[DFT-HSE06] thoreaulite (Ta2SnO6), pressure: 10 GPa: computed smallest direct gap = 2.919 eV, hole mass (harmonic mean over directions) = 1.030 m_e
[DFT-PBEsol] La3Sb2Te (P-3m1): volume = 33.3 Å³ per atom
[DFT-PBEsol] yttrium rhodium phosphide YRh2P2 (P4/nmm), uniaxially strained by -2% along [001]: density of states within about 0.2 eV of the Fermi level = 0.523 states/eV per atom, energy relative to the unstrained cell = 3.648 meV/atom, uniaxial stress, positive in tension = -3.610 GPa
[evGW@r²SCAN] silver gold bismuth oxide AgAu3Bi4O8 (R-3m): computed band gap = 1.45 eV
[DFT-r2SCAN] MoAu5 intermetallic (Cmmm) (remark: not the ground state): bulk modulus = 147 GPa
[DFT-PBEsol] C15 Au2Pb, biaxially strained by -1.5% in the (001) plane: volume = 20.8 Å³ per atom; vs lab value: unstrained Au2Pb (Fd-3m): volume 20.75 Å³/atom (diffraction)
[OFR2] ordered TiIn0.8Ga0.2 (P4/mmm): computed band gap = 0.00 eV
[EAM (force field)] Pt2CuAl intermetallic (P2/m), uniaxially strained by +2% along [001] (remark: doubtful: it relaxed to a cell whose proportions differ from the given one's by over 8%): energy relative to the unstrained cell = 3.053 meV/atom, uniaxial stress, positive in tension = 3.486 GPa
[DFT-HSE06] potassium lithium scandium bromide K2LiScBr6 (P4/mcc): median energy of the optical transitions = 9.434 eV
[DFT (LDA)] bismuth sulfide Bi3S4 (C2/m): density of states within about 0.2 eV of the Fermi level = 0.272 states/eV per atom
[MACE-MPA-0 (machine-learned potential)] Ti2Co3Al intermetallic (P4/mmm) (remark: without LO-TO splitting): highest zone-center phonon = 354 cm⁻¹
[DFT-PBEsol] Nb4Ge4BiSb3 (I4mm): formation energy = -0.36 eV per atom